{"formula": "LuAu2", "sg": "I4/mmm", "xc": "MS2", "a [Å]": 3.616, "unit-cell parameter c [Å]": 8.863, "expt.": "a = 3.623, c = 8.875 Å (MoSi2 type)"}
{"formula": "Ba4Ga4SnSe12", "sg": "P-421c", "xc": "DFT-r2SCAN", "a [Å]": 13.779, "unit-cell parameter c [Å]": 6.538, "expt.": "a = 13.607, c = 6.51 Å (tetragonal)"}
{"formula": "wolframite-type magnesium molybdate", "sg": "P2/c, no. 13", "xc": "r2SCANh", "a [Å]": 4.679, "lattice constant b [Å]": 5.682, "unit-cell parameter c [Å]": 4.869, "unit-cell angle β [deg]": 89.98}
{"formula": "calcite-type FeBO3", "sg": "R-3c", "xc": "vdW-DF3-opt2", "a [Å]": 4.632, "unit-cell parameter c [Å]": 14.407, "expt.": "a = 4.626, c = 14.493 Å (rhombohedral calcite structure, single crystal)"}
{"formula": "C14 NbFe2", "xc": "r2SCAN+D3", "a [Å]": 4.864, "unit-cell parameter c [Å]": 7.914, "expt.": "a = 4.82, c = 7.87 Å (MgZn2 type (C14))"}
{"formula": "monoclinic KSi2P3", "sg": "C2/c, no. 15", "xc": "revPBE+D3", "a [Å]": 10.006, "lattice constant b [Å]": 10.005, "unit-cell parameter c [Å]": 20.912, "unit-cell angle β [deg]": 96.89}
{"formula": "cubic K2Te (dipotassium telluride)", "sg": "Fm-3m, no. 225", "xc": "RPBE", "a [Å]": 8.411, "expt.": "a = 8.15 Å (fluorite, X-ray diffraction)"}
{"formula": "cubic silicon diphosphate", "sg": "Pa-3, no. 205", "xc": "DFT-PBE", "a [Å]": 7.741, "expt.": "a = 7.48 Å (K6_1 type)"}
{"formula": "tetragonal Ba2Cu3O4Cl2", "sg": "I4/mmm, no. 139", "xc": "DFT-r2SCAN", "a [Å]": 5.495, "unit-cell parameter c [Å]": 14.151, "expt.": "a = 5.519, c = 13.834 Å (single crystal, single-crystal X-ray diffraction)"}
{"formula": "tetragonal scheelite BiVO4", "sg": "I41/a", "xc": "DFT-PBEsol", "a [Å]": 5.107, "unit-cell parameter c [Å]": 11.575, "expt.": "a = 5.147, c = 11.722 Å (tetragonal scheelite type)"}
{"formula": "monoclinic CdSiO3 (cadmium metasilicate)", "sg": "P21/c, no. 14", "xc": "optB86b-vdW", "a [Å]": 6.995, "lattice constant b [Å]": 7.315, "unit-cell parameter c [Å]": 15.125, "unit-cell angle β [deg]": 94.72, "expt.": "a = 6.946, b = 7.256, c = 15.07 Å (on the paper's own axes)"}
{"formula": "tetragonal LaAu2Ge2", "sg": "I4/mmm, no. 139", "xc": "optB88-vdW", "a [Å]": 4.514, "unit-cell parameter c [Å]": 10.521, "expt.": "a = 4.422, c = 10.45 Å (ThCr2Si2-type tetragonal, 300 K, powder XRD)"}
{"formula": "hexagonal In2BP3O12", "sg": "P63/m, no. 176", "xc": "AM05", "a [Å]": 8.274, "unit-cell parameter c [Å]": 7.835, "expt.": "a = 8.17, c = 7.737 Å (293 K, diffraction)"}
{"formula": "orthorhombic LaAu", "sg": "Pnma, no. 62", "xc": "revTPSS", "a [Å]": 7.545, "lattice constant b [Å]": 4.829, "unit-cell parameter c [Å]": 5.907, "expt.": "a = 7.605 Å (single crystal, 295 K, single-crystal X-ray diffraction, on the paper's own axes)"}
{"formula": "cubic LaIr2", "sg": "Fd-3m, no. 227", "xc": "vdW-DF-cx", "a [Å]": 7.653, "expt.": "a = 7.688 Å (C15 Cu2Mg type)"}
{"formula": "AuCu3-type LuPd3", "xc": "HSEsol", "a [Å]": 4.016, "expt.": "a = 4.029 Å (diffraction)"}